Simulation summary

With HISS, we obtain for Si4CSnGe2 (Cm) an average volume per atom of 19.2 Å³/atom.
Calculations on SnSiS2Se2 (P1) with rev-vdW-DF2 yield an average volume per atom of 22.3 Å³/atom.
With DFT (PBEsol), we obtain for Pd$_4$Os$_2$Ru (C2/m, No. 12) an average volume per atom of 14.2 Å³/atom.
With DFT (PBEsol), we obtain for Ir2Rh (I4/mmm) an average volume per atom of 13.9 Å³/atom.
Calculations on ordered Ga$_{0.5}$Al$_{0.5}$As$_{0.75}$Sb$_{0.25}$ (Cm, No. 8) with DFT (PBEsol) yield an average volume per atom of 24.4 Å³/atom.
With hybrid DFT (HSE06), we obtain for Pb$_3$SnRh$_2$ (Fmm2, No. 42) an average volume per atom of 21.2 Å³/atom.
Calculations on ordered Mg$_{0.25}$Cd$_{0.25}$Hg$_{0.5}$Te$_{0.375}$Se$_{0.625}$ (I4mm, No. 107) with DFT (r2SCAN) yield an average volume per atom of 24.9 Å³/atom.
Calculations on AlZnCu$_4$ (C2/m, No. 12) with DFT (r2SCAN) yield an average volume per atom of 12.2 Å³/atom.
Calculations on ordered ScIn$_{0.5}$Ga$_2$Al$_{0.5}$As$_4$ (Pm, No. 6) with DFT (LDA) yield an average volume per atom of 24.2 Å³/atom.
With hybrid DFT (HSE06), we obtain for Ti4TaNbP2 (Amm2) an average volume per atom of 15.3 Å³/atom.
Calculations on SrAuO2 (R-3m) with DFT (PBEsol) yield an average volume per atom of 19.5 Å³/atom.
Calculations on TiNi (P2$_1$/m, No. 11) with EAM (force field) (remark: doubtful: it relaxed to a cell whose proportions differ from the given one's by over 8%) yield an average volume per atom of 14.2 Å³/atom. Experiment gives TiNi (P21/m) a volume of 13.64 Å³/atom (diffraction).
Calculations on fergusonite LaNbO4 (C2/c) with DFT (r2SCAN) yield an average volume per atom of 14.0 Å³/atom. As measured, LaNbO4 (C2/c) has a volume of 13.95 Å³/atom (diffraction).
With DFT (r2SCAN), we obtain for Ba2TaAs3 (Cmcm) an average volume per atom of 28.7 Å³/atom.
Calculations on PdGaCu$_2$Zr$_8$ (P422, No. 89) with SG4 yield an average volume per atom of 19.1 Å³/atom.
Calculations on In6Al2PtO8 (Fm-3m) with DFT (LDA) yield an average volume per atom of 14.0 Å³/atom.
Calculations on Cu$_4$AgPt$_3$ (Pmm2, No. 25) with HSE03 yield an average volume per atom of 14.0 Å³/atom.
With hybrid DFT (HSE06), we obtain for BaSrNi2Zn2Ge4 (C222) an average volume per atom of 19.5 Å³/atom.
Calculations on CdS (R3m, No. 160) with DFT (r2SCAN) yield an average volume per atom of 25.4 Å³/atom. When CdS (F-43m) is measured, the volume is 24.81 Å³/atom (diffraction).
Calculations on Ir$_6$VTi$_5$ (Immm, No. 71) with DFT (r2SCAN) yield an average volume per atom of 14.7 Å³/atom.
Calculations on PdAu4Ag3 (I4/mmm) with DFT (PBEsol) yield an average volume per atom of 16.5 Å³/atom.
With hybrid DFT (HSE06), we obtain for GaAlAsSb (Pmc21) an average volume per atom of 25.9 Å³/atom.
Calculations on Ti$_5$C$_2$N$_3$ (Immm, No. 71) with hybrid DFT (HSE06) yield an average volume per atom of 9.6 Å³/atom.
With hybrid DFT (HSE06), we obtain for MgHg2STeSe (P1) an average volume per atom of 29.0 Å³/atom.
With rVV10, we obtain for MnS$_2$ (R$\bar{3}$m, No. 166) an average volume per atom of 19.8 Å³/atom. Experiment gives MnS2 (Pa-3) a volume of 18.76 Å³/atom (diffraction).
With DFT (PBEsol), we obtain for Ni$_3$Pd$_2$ (R$\bar{3}$m, No. 166) an average volume per atom of 12.3 Å³/atom.
With DFT (PBEsol), we obtain for Cu$_2$Al$_2$Ag (P4/m, No. 83) an average volume per atom of 13.7 Å³/atom.
Calculations on SnPb$_4$S$_4$Se (I4mm, No. 107) with hybrid DFT (HSE06) yield an average volume per atom of 27.1 Å³/atom.
Calculations on PdPtMo (Imm2, No. 44) with DFT (PBEsol) yield an average volume per atom of 14.7 Å³/atom.
With SevenNet-l3i5 (machine-learned potential), we obtain for BaGe$_7$As$_{12}$ (R$\bar{3}$, No. 148) an average volume per atom of 25.6 Å³/atom.
With DFT (r2SCAN), we obtain for BiPd$_8$Pt$_2$ (C2/m, No. 12) an average volume per atom of 15.7 Å³/atom.
Calculations on TaHfSi$_2$C$_4$ (P3m1, No. 156) with DFT (r2SCAN) yield an average volume per atom of 12.7 Å³/atom.